Calculated properties

LiF in Fm-3m, #225, ε_[001] = +0.5%, uniaxial / DFT (r2SCAN) / theoretical band gap: 10.30 eV [observed: unstrained LiF (Fm-3m): band gap 14.2 eV]